We ran RPBE on YRu2Si2 [I4/mmm] (at 4 GPa) and found that its atomic volume is 17 Å^3/atom.
We ran EAM (force field) on CoPdNi6 [P4/mmm] and found that its Voigt–Reuss–Hill shear modulus is 70.12 GPa, its Young's modulus (Voigt–Reuss–Hill average) is 185.1 GPa, its elastic tensor component C11 is 226.8 GPa, its elastic tensor component C12 is 146.4 GPa, its elastic tensor component C13 is 144.4 GPa and its elastic tensor component C33 is 216.4 GPa.
When La5Co3Al2 [I2_13] is calculated with GGA-PBE, the atomic volume is 24 Å^3/atom.
We ran r2SCAN+rVV10 on GaSb3STe5 [R3m] and found that its density of states N(E) averaged over approximately E_F ± 0.2 eV is 0.141 states/eV per atom.
We ran GGA-PBEsol on MgZnNF [P-6m2] (-3% biaxial strain in the (0001) plane) and found that its strain energy E_s is 21.11 meV atom⁻¹ and its avg. in-plane stress (+ = tension) is -9.917 GPa.
We ran GGA-PBE on K2ZrWO6 [P4/mmm] (at 3 GPa) and found that its density of states N(E) averaged over approximately E_F ± 0.2 eV is 0.096 states/eV per atom.
When Pb2ZrTiO6 [Pmm2] (+1% biaxial strain in the (001) plane, other dimensions held) is calculated with GGA-PBEsol, the softest optical mode frequency at q = 0 (negative if unstable) is -48.68 cm-1.
We ran r²SCAN on L12 PtNi3 (remark: doubtful: it includes the strain energy of another functional's geometry) and found that its formation energy is -0.1 eV per atom.
When MgZnSiSe4 [C2/m] is calculated with GGA-PBE (remark: doubtful: the gap is so narrow that the bands may be inverted), the effective mass of electrons is 0.68 mₑ.
We ran EAM (force field) on PdAu [R-3m] (+0.75% biaxial strain in the (0001) plane) and found that its atomic volume is 16 Å^3/atom.
When TiSiGe [C2/m] is calculated with WC, the density of states N(E) averaged over approximately E_F ± 0.4 eV is 0.333 states/eV per atom.
When InGaAlN3 [P3m1] is calculated with GGA-PBEsol, the crystal density is 5.665 g/cm³, the avg. NN distance r_NN is 1.949 Å, the unit cell dimension a is 3.259 Å, the unit-cell parameter c is 8.082 Å and the average distance from the N site to its 4 nearest neighbors is 2.007 Å.
When Ba2RuTaO6 [Fm-3m] (+2% uniaxial strain along [001]) is calculated with GGA-PBEsol, the atomic volume is 13 Å^3/atom.
We ran MACE-MPA-0 (machine-learned potential) on FeCo2Pt2 [I4/mmm] and found that its Voigt–Reuss–Hill shear modulus is 65.18 GPa, its Young's modulus (Voigt–Reuss–Hill average) is 177.2 GPa, its elastic tensor component C11 is 316.1 GPa, its elastic tensor component C12 is 127.6 GPa, its elastic tensor component C13 is 197.4 GPa and its elastic tensor component C33 is 221.1 GPa.
We ran HSE on Pb2HfTiO6 [P4mm] (+3% biaxial strain in the (001) plane) and found that its theoretical minimum direct band gap is 4.142 eV.
We ran GGA-PBEsol on LiGaGe [P6_3mc] (+1% biaxial strain in the (0001) plane) and found that its atomic volume is 17 Å^3/atom. Measurements on unstrained LiGaGe (P63mc) find a volume of 17.07 Å³/atom (diffraction).
We ran HSE06@PBE on In2SeS [Pm] (-3% uniaxial strain along [100], other dimensions held) and found that its theoretical minimum direct band gap is 1.406 eV.
When NbTi3Ge4Si4 [C2] is calculated with r²SCAN, the average distance from the Nb site to its 10 nearest neighbors is 2.742 Å.
We ran AM05 on W4S5Se3 [P3m1] (-3% biaxial strain in the (0001) plane, other dimensions held) and found that its effective mass of electrons is 0.49 mₑ.
When an isolated sheet of TaS2 (+2.4% biaxial strain in its plane) is calculated with PET-OMAD-S (machine-learned potential), the softest optical mode frequency at q = 0 (negative if unstable) is 218.7 cm-1.
We ran LAK on Zr2GeSiS2 [P-4m2] (-1.6% biaxial strain in the (001) plane) and found that its strain energy E_s is 8.448 meV atom⁻¹ and its avg. in-plane stress (+ = tension) is -4.562 GPa.
When MoSnS4 [P-6m2] is calculated with PBE+D3(BJ) (remark: without LO-TO splitting), the highest-frequency Γ mode without LO–TO splitting is 426 cm-1.
We ran GGA-PBEsol on TaSiC2 [P3m1] (+1.2% biaxial strain in the (0001) plane) and found that its density of states N(E) averaged over approximately E_F ± 0.4 eV is 0.281 states/eV per atom, its strain energy E_s is 4.547 meV atom⁻¹ and its avg. in-plane stress (+ = tension) is 5.025 GPa.
We ran GFN1-xTB (tight binding) on AlB7N8 [Imm2] (at 4 GPa) (remark: doubtful: the gap is so narrow that the bands may be inverted) and found that its effective mass of electrons is 1.18 mₑ.